crystal  symmetry  case  measured  theory  remark  calculated minimum direct band gap [eV]
trigonal ordered WSe1.75Te0.25  P3m1  -  -  PBE+D3(BJ)  -  1.191
rock-salt RbF  Fm-3m  (110)-plane biaxial strain: -1%  unstrained RbF (Fm-3m): band gap 10.4 eV  PBEsol  -  5.464
Y6ScInN8  P2/m  -0.5% biaxial strain in the (001) plane  -  WC  -  0.467
trigonal ordered Ga0.75Al0.25As  P3m1  -  Ga0.75Al0.25As (alloy, F-43m): band gap 1.81 eV (film, 300 K, direct, reflectivity)  PBE  -  0.408
monoclinic ordered Sc0.8Al0.2N  C2/m  under biaxial strain of +2% in the (010) plane, other dimensions fixed  -  PBE  -  1.222
tetragonal ordered W0.5Mo0.5O3  P4mm  under 3 GPa pressure  -  HSE06@PBE  -  1.834
monoclinic ordered Mg0.25Zn0.75S  Pm  uniaxially strained by -1.2% along [010]  Mg0.25Zn0.75S (alloy, P63mc): band gap 3.95 eV (film, 300 K, optical transmission)  PBEsol  -  2.261
CdTiCl6  -  two-dimensional (2D) nanosheet, strained +1.6% along both in-plane axes  -  HSE06  -  3.388
MgZnSe2  P3m1  +0.75% uniaxial strain along [0001]  -  HSE06@PBE  -  2.636
tetragonal GeO2  I41/amd  -  GeO2 (rutile, P42/mnm): band gap 4.68 eV (10 K, optical absorption)  PBE  -  2.507
orthorhombic BaZnF4  Cmc21  uniaxial [100] strain of +1%, laterally clamped  -  HSE06@PBE  -  7.104
antifluorite Mg2Ge  Fm-3m  -  smallest direct gap 1.64 eV (antifluorite, E0 transition at k = 0, tentative assignment, electroreflectance)  HSE03  -  1.626
wurtzite AlSb  P63mc  under +4.5% shear between [1-100] and [0001]  unstrained AlSb (cubic): smallest direct gap 2.3 eV (4.2 K, at the Γ point)  PW91  -  0.934
tetragonal ordered Si0.5Ge0.25Sn0.25  P-4m2  (110)-plane biaxial strain: -1%  -  LDA  doubtful: the gap is so narrow that the bands may be crossed or inverted  0.095
trigonal HfSSe  P-3m1  -  -  rev-vdW-DF2  -  0.953
cubic ZrO2  -  -  ZrO2 (monoclinic, P21/c): smallest direct gap 5.3 eV (electron energy loss spectroscopy)  GW (G0W0 from PBE)  -  5.249